open-framework silicon (Si24), +0.8% [001] uniaxial strain
functional: PBEsol
remark: doubtful: the result may have an error that comes from the set-up or the analysis
m_e*: 0.28 m_0
measured: unstrained Si (Fd-3m): electron mass = 0.26 mₑ (a conductivity mass)